- BaPbHfZrO6 (Pmmm), +3% biaxial strain in the (001) plane: PBEsol V/N 15 A^3/atom
- NaCoSiO4 (Pnma, #62): PBE+U V/N 11 A^3/atom
- Cd4SSeTe2 (Pm, #6), pressurized to 1 GPa: PBEsol V/N 30 A^3/atom
- FeCoO2 (P2/m): PBEsol V/N 9 A^3/atom
- TiO2-B, -2% uniaxial strain parallel to [010]: r2SCAN V/N 12 A^3/atom; vs observed: unstrained TiO2 (P42/mnm): volume = 10.39 Å³/atom (300 K, diffraction)
- Mg3Cd4HgS8 (Pm, #6): LDA V/N 23 A^3/atom
- SnSi2O6 (C2), -0.75% biaxial strain in the (001) plane: PBEsol V/N 14 A^3/atom
- In3Ga2Sb5 (Cm, #8), -2.4% uniaxial strain parallel to [100]: PBEsol V/N 32 A^3/atom
- Mg2SO (P4/mmm, #123), +1% equibiaxial strain in (001): PET-MAD-S 1.6+D3(BJ) (machine-learned potential) V/N 14 A^3/atom
- KTlO2 (R-3m, #166): PW91 V/N 17 A^3/atom
- α-quartz SiO2 (P3_121, #152): MACE-MPA-0 (machine-learned potential) V/N 13 A^3/atom; vs observed: volume = 12.58 Å³/atom (298 K, diffraction)
- In4Sb3Bi (Pmm2, #25): PBE V/N 38 A^3/atom